Calculated properties

HSE06 run on YCu4Ga (Cmmm) finished: calculated band gap = 0.0 eV
r²SCAN+rVV10 run on Re2O2BrCl3 (C2) finished: calculated band gap = 0.0 eV
DD-RSH-CAM run on Cu2CdHfSe4 (I-42m), +1% [001] uniaxial strain finished: calculated band gap = 2.4 eV
HSE06 run on SrCu2O2 (I41/amd), +0.75% [110] uniaxial strain finished: calculated band gap = 3.3 eV [experimental value: unstrained SrCu2O2 (I41/amd): band gap = 3.3 eV (298 K)]
PBEsol+DMFT run on Ta3Ru3AgAl (Pmm2) finished: calculated band gap = 0.0 eV
PBEsol run on Pb7Bi2 (P-31m), under biaxial strain of -0.8% in the (0001) plane finished: calculated band gap = 0.0 eV
HSE06 run on In2Ga3As2Sb3 (R3m), under biaxial strain of +0.8% in the (0001) plane finished: calculated band gap = 0.0 eV
GW (G0W0@r²SCAN) run on Cu2MnSiS3Se (Cm) finished: calculated band gap = 2.1 eV
HSE06 run on monoclinic Pt3Si, under biaxial strain of -2% in the (100) plane finished: calculated band gap = 0.0 eV
HSE06+D3(BJ) run on Sn2PtSe5S (Cm) finished: calculated band gap = 1.2 eV
LDA run on C8H18N2Te4 (C2/m) finished: calculated band gap = 0.7 eV
N12 run on Sc3Ti5N8 (R-3m), +1% uniaxial strain along [1-100] finished: calculated band gap = 0.0 eV
HSE06 run on YAl2N3 (Amm2) finished: calculated band gap = 2.3 eV
HSE06 run on V2Re2Mo3 (C2/m) finished: calculated band gap = 0.0 eV
HSE06 run on LaY3Ge2Mo2O16 (C2), under biaxial strain of +3% in the (010) plane finished: calculated band gap = 3.7 eV
HSE12 run on C10H6O2 (P-1), at p = 0.5 GPa finished: calculated band gap = 4.1 eV
PBEsol run on α-lead dioxide finished: calculated band gap = 0.0 eV [experimental value: PbO2 (β, P42/mnm): optical gap = 1.7 eV]
HSE06 run on Ag2Zn3Tl3 (R32) finished: calculated band gap = 0.0 eV
HSE06 run on cubic perovskite PbMoO3 (Pm-3m) finished: calculated band gap = 0.0 eV
LDA run on WReTe4 (Pmmn) finished: calculated band gap = 0.0 eV
PBEsol run on tin selenide (P63/mmc), at the lattice parameters of SnS finished: calculated band gap = 0.0 eV [experimental value: unstrained SnSe (Pnma): band gap = 0.88 eV (polycrystal, 95% dense, UV-Vis-NIR reflectance)]
HSEsol run on CoIr2In3 (P-3m1) finished: calculated band gap = 0.0 eV
HSE06 run on Sr2Au6Pb (Fm-3m) finished: calculated band gap = 0.0 eV
PBEsol run on full-Heusler HfNi2Sn (Fm-3m) finished: calculated band gap = 0.0 eV [experimental value: band gap = 0 eV (Heusler, a metal, no gap)]